{"compound": "ordered Ga2Si0.5Ge1.5O7", "space_group": "R-3m, no. 166", "method": "GGA-PBEsol", "compression modulus [GPa]": 218}
{"compound": "CdY3N", "space_group": "Pm-3m, no. 221", "method": "HSEsol", "density of states within about 0.2 eV of the Fermi energy [states/eV per atom]": 0.458, "Hill shear modulus [GPa]": 70.78, "E_VRH [GPa]": 168.9, "C11 [GPa]": 181.6, "C12 [GPa]": 47.02, "C44 [GPa]": 73.19}
{"compound": "TiSnPtS6", "space_group": "R3, no. 146", "system": "biaxially strained by +2.4% in the (0001) plane", "method": "HSE06+D3(BJ)", "calculated direct band gap [eV]": 1.248, "ΔE vs. the undeformed cell [meV atom⁻¹]": 10.81, "mean biaxial stress (tension positive) [GPa]": 3.642}
{"compound": "CaCdAsH", "space_group": "P63mc, no. 186", "method": "GAM", "volume per atom [A^3/atom]": 21.9}
{"compound": "W4Cu", "space_group": "I4/mmm, no. 139", "method": "EAM (force field)", "remark": "doubtful: it relaxed to a cell whose proportions differ from the given one's by over 8%; without LO-TO splitting", "highest Γ-point phonon frequency [1/cm]": 214}
{"compound": "HfVW2", "space_group": "Cmmm, no. 65", "method": "MACE-MPA-0 (machine-learned potential)", "lowest Γ-point phonon frequency excluding acoustic modes (imaginary reported as negative) [1/cm]": 75.47}
{"compound": "WN2", "space_group": "Fd-3m, no. 227", "system": "biaxially strained by +1.2% in the (001) plane", "method": "GGA-PBEsol", "remark": "without LO-TO splitting", "highest Γ-point phonon frequency [1/cm]": 1220}
{"compound": "KTlIn2Cl4", "space_group": "P2/m", "method": "DD-RSH-CAM", "calculated direct band gap [eV]": 3.449}
{"compound": "TiNbP2", "space_group": "R3m, no. 160", "system": "in the unit cell of ScNbP2", "method": "HSE", "density of states within about 0.2 eV of the Fermi energy [states/eV per atom]": 0.587, "Fermi-surface average of vF [10⁵ m/s]": 3.907}
{"compound": "delta′-NbN", "space_group": "P63/mmc, no. 194", "method": "GGA-PBEsol", "volume per atom [A^3/atom]": 10.4, "lab value": "volume = 10.55 Å³/atom (diffraction)"}
{"compound": "ordered Ta0.5Nb0.5PtS3Se", "space_group": "Cm, no. 8", "system": "biaxially strained by -4.5% in the (001) plane", "method": "GGA-PBEsol", "density of states within about 0.4 eV of the Fermi energy [states/eV per atom]": 0.393}
{"compound": "AlBN2", "space_group": "Pmn21", "system": "-1.5% biaxial strain in the (001) plane", "method": "GGA-PBEsol", "lowest Γ-point phonon frequency excluding acoustic modes (imaginary reported as negative) [1/cm]": 269.6, "average lattice thermal conductivity at 300 K [W/(m·K)]": 101.7, "average lattice thermal conductivity of the isotopically pure crystal at 300 K [W/(m·K)]": 104.3}
{"compound": "ordered Si0.5Sn0.5", "space_group": "P-6m2, no. 187", "system": "biaxially strained by -2% in the (0001) plane", "method": "r²SCAN", "calculated VBM–CBM gap [eV]": 0.27}
{"compound": "HfZrN2O", "space_group": "I4mm, no. 107", "system": "[110] axis strained uniaxially by +1.5%", "method": "DD-r2SCANH", "calculated VBM–CBM gap [eV]": 3.23}
{"compound": "MgSc2SiO6", "space_group": "R-3, no. 148", "method": "GGA-PBEsol", "average electron effective mass [mₑ]": 1.69}
{"compound": "Nb2PtCu", "space_group": "C2/m, no. 12", "method": "vdW-DF2", "density of states within about 0.4 eV of the Fermi energy [states/eV per atom]": 0.842}